DFT results

DFT (PBE) run on MnNb2Si6 [C222], (001)-oriented surface, 19.6 Å thick film finished: work function Φ = 3.83 eV
DFT-LDA run on Al4CuPt [P4/mmm], (101)-oriented surface, 13.4 Å thick film finished: work function Φ = 4.45 eV
rev-vdW-DF2 run on 1T-CrTe2 [P-3m1], two-dimensional structure, 1L finished: work function Φ = 5.27 eV
RPBE run on TiGeSi [Fdd2], (010) surface, 10.8 Å film finished: work function Φ = 3.60 eV
DFT (PBE) run on RhCo, (001) film, about 8 Å thick ({10-11} on the underlying hexagonal axes), with Ni for the outermost Co finished: work function Φ = 4.82 eV
r2SCAN meta-GGA run on Mo, (110)-oriented surface, 4.5 Å thick film finished: work function Φ = 4.44 eV; vs measured: work function = 4.95 eV ((110) face)
vdW-DF2 run on N3V2Zr [P-3m1], (10-10)-oriented surface, 10.5 Å thick film finished: work function Φ = 4.17 eV
DFT-LDA run on BaCu [P63/mmc], (10-10)-oriented surface, 7.8 Å thick film finished: work function Φ = 1.84 eV; vs measured: BaCu (P63/mmc): work function = 2.5 eV
DFT (PBEsol) run on GeSbTi [P4/nmm], (100)-oriented surface, 3.7 Å thick film finished: work function Φ = 4.39 eV
DFT-LDA run on ordered Ga0.5Al0.5Sb [Cm], (010)-oriented surface, 5.6 Å thick film finished: work function Φ = 4.54 eV
PW91 run on CoNi2Si6 [I4/mmm], (100)-oriented surface, 5.7 Å thick film finished: work function Φ = 4.87 eV
DFT (PBEsol) run on AlIr, film, in (110) orientation,, ~11 Å thick, outermost Al replaced by W finished: work function Φ = 5.00 eV
DFT (PBE) run on MoNb [Cmmm], (010)-oriented surface, 4.6 Å thick film finished: work function Φ = 4.43 eV
DFT (PBEsol) run on Ge2TiV [Immm], (100)-oriented surface, 7.1 Å thick film finished: work function Φ = 4.13 eV
DFT (PBEsol) run on Hf3Sb2S3 [P-62m], (10-10) surface, 6.3 Å film finished: work function Φ = 3.61 eV
vdW-DF-cx run on Co2Fe [Cmcm], (001)-oriented surface, 10.2 Å thick film finished: work function Φ = 4.81 eV
DFT-LDA run on ordered SnSTe0.5Se0.5, two-dimensional structure (remark: doubtful) finished: work function Φ = 5.05 eV
r2SCAN meta-GGA run on Au2Sc [I4/mmm], (100)-oriented surface, 3.5 Å thick film finished: work function Φ = 4.29 eV
WC run on BaClSb [Cc], (010)-oriented surface, 5.3 Å thick film (remark: doubtful: the cells may differ in a second way, such as a distortion that only some of them made, so their differences needn't come from the stated change) finished: work function Φ = 3.52 eV
DFT (PBE) run on B3V2 [Cmcm], (001)-oriented surface, 7.5 Å thick film finished: work function Φ = 4.70 eV
DFT (PBE) run on LiNiO2 [I41/amd], (001) surface, 4.2 Å film finished: work function Φ = 5.40 eV
DFT (PBEsol) run on Ta, film, in (111) orientation,, ~13 Å thick, outermost Ta replaced by Au finished: work function Φ = 4.65 eV
r2SCAN meta-GGA run on sederholmite (NiSe), (10-10)-oriented surface, 9.5 Å thick film finished: work function Φ = 5.19 eV
DFT (PBE) run on Tc, film, in (0001) orientation,, ~9 Å thick, outermost Tc replaced by Fe finished: work function Φ = 4.48 eV
DFT (PBE) run on O4TaV [Cmmm], (100)-oriented surface, 13.1 Å thick film finished: work function Φ = 4.23 eV
r2SCAN meta-GGA run on ordered Hf0.5Ti0.5Si [Pmn21], (100)-oriented surface, 5.5 Å thick film finished: work function Φ = 3.96 eV
r2SCAN meta-GGA run on Ni2GeSi, (010) film, about 12 Å thick (on the ordered crystal's own axes), with Ti for the outermost Ge (remark: doubtful) finished: work function Φ = 4.13 eV
r2SCAN meta-GGA run on CN2Zr3 [Immm], (010)-oriented surface, 9.2 Å thick film finished: work function Φ = 2.32 eV
DFT (PBE) run on Au4Cr [I4/m], (110)-oriented surface, 4.6 Å thick film finished: work function Φ = 5.08 eV
r2SCAN meta-GGA run on Ba2N [R-3m], (11-20)-oriented surface, 7.9 Å thick film finished: work function Φ = 1.85 eV
DFT (PBE) run on Pd3PtTe4 [P-3m1], (10-10)-oriented surface, 7.2 Å thick film finished: work function Φ = 4.65 eV
DFT (PBEsol) run on LuGa3 [Pm-3m], (111) surface, 4.8 Å film finished: work function Φ = 3.58 eV